Simulation summary

[r2SCAN+rVV10] Mn2LiCsAs2 (space group P4/nmm, No. 129): volume = 23.0 Å³ per atom
[HSE06] Sn4SrBaAs4 (space group P-3m1, No. 164): theoretical least direct gap = 0.22 eV, density = 5.43 g/cm³, energy above competing phases = 40 meV/atom
[PBE] CuPd2La (space group Cmcm, No. 63): net magnetic moment = 0.00 μB per atom
[r2SCAN+rVV10] BeNaAs (space group P63/mmc, No. 194): density = 3.21 g/cm³, energy above competing phases = -115 meV/atom, cohesive energy = 3.22 eV/atom [measured: density = 3.16 g/cm³ (Ni2In type, directly measured density)]
[PBE] RhPd6Pt (space group Fm-3m): density = 12.80 g/cm³, energy above competing phases = 37 meV/atom, cohesive energy = 4.16 eV/atom, states at Fermi level = 2.09 per eV per atom
[r2SCAN linear response] Fe2BaOSe2 (space group Pmmn, No. 59): magnon bandwidth by linear response = 110 meV, Curie-Weiss temperature by linear response = -770 K, magnon speed by linear response = 41.4 km/s
[r2SCAN+U] V2HfMnO8 (space group I-4m2, No. 119): largest atomic moment = 4.26 μB, magnetisation = 0.00 T, lead of parallel spins over the best other order = -3 meV per magnetic atom
[r2SCAN] Ag2Ca(CO3)2 (space group R-3): net magnetic moment = 0.00 μB per atom
[G0W0 from r2SCAN] BaH3N (space group P21/m, No. 11): theoretical excess of the least direct gap over the band gap by G0W0, before the exciton = 0.00 eV
[PBEsol] UON (space group F-43m, No. 216): formation energy = -2.38 eV per atom
[r2SCAN+rVV10] PtZnTe2 (space group P42/mmc, No. 131): volume = 27.1 Å³ per atom
[PBE] SnCoFe (space group P63/mmc, No. 194): net magnetic moment = 1.11 μB per atom [measured: saturation moment per atom = 0.98 μB (polycrystal, 5 K, SQUID magnetometry)]
[PBEsol] AgPdO3 (space group Cmmm): density = 7.49 g/cm³, states at Fermi level = 0.46 per eV per atom
[r2SCAN] Mo4InS8 (space group F-43m, No. 216): density = 5.11 g/cm³, energy above competing phases = 13 meV/atom, cohesive energy = 4.62 eV/atom
[r2SCAN+rVV10] Cs3Mo5S10Cl3 (space group P21): net magnetic moment = 0.00 μB per atom
[PBE] NbTmO4 (space group C2/c, No. 15): volume = 12.2 Å³ per atom
[r2SCAN] OsKCs2O6 (space group Imm2, No. 44): density = 5.28 g/cm³, energy above competing phases = 15 meV/atom, cohesive energy = 4.17 eV/atom
[r2SCAN] BaP2N4 (space group P-31m, No. 162): formation energy = -1.04 eV per atom
[r2SCAN+U] MnNaCl3 (space group I-4, No. 82): formation energy = -1.66 eV per atom [measured: MnNaCl3 (R-3): formation enthalpy = -214.5 kcal/mol, or -1.86 eV/atom (298 K, solution calorimetry)]
[r2SCAN+D4] P2H6SSe (space group P21, No. 4): formation energy = -0.05 eV per atom
[HSE06] FeF3 (space group P6322, No. 182): largest atomic moment = 4.12 μB, magnetisation = 0.00 T, lead of parallel spins over the best other order = -110 meV per magnetic atom [measured: FeF3 (R-3c): saturation magnetisation = 0.004 T (300 K, weak ferromagnetic moment); FeF3 (pyrochlore, Fd-3m): ordered moment = 3.32 μB (for Fe, neutron diffraction)]
[r2SCAN+rVV10] HgTi2N2Cl4 (space group Pc): density = 4.27 g/cm³, energy above competing phases = 36 meV/atom, cohesive energy = 4.35 eV/atom
[r2SCAN+rVV10] HgTlCl3 (space group Pnma, No. 62): volume = 26.8 Å³ per atom
[r2SCAN] TiSi2-type Al2Ru: theoretical least direct gap = 1.32 eV
[r2SCAN+U] CrCoO3 (space group Pnma, No. 62): formation energy = -1.69 eV per atom
[r2SCAN+U] Na3CoO4 (space group Pmn21): volume = 14.5 Å³ per atom
[r2SCAN] MnZnTe2 (space group P-4m2, No. 115): volume = 29.9 Å³ per atom
[PBE] Al2Zn2Pu (space group I4/mmm, No. 139): formation energy = -0.24 eV per atom
[HSE06] Cd2OS (space group Pmn21, No. 31): net magnetic moment = 0.00 μB per atom
[PBEsol] NbMnRa2O6 (space group I4/mmm, No. 139): width W of the frontier d bands = 1.57 eV, strongest hopping in the frontier d bands = 0.137 eV, spread of the frontier d orbitals' levels = 0.56 eV
[r2SCAN] Al2EuTe4 (space group I422, No. 97): shear modulus = 17 GPa, Young's modulus = 43 GPa
[r2SCAN] Co2HfSc (space group Fm-3m, No. 225): largest atomic moment = 1.23 μB, magnetisation = 0.21 T, size of the spin polarisation at Fermi level = 62 %, lead of parallel spins over the best other order = 73 meV per magnetic atom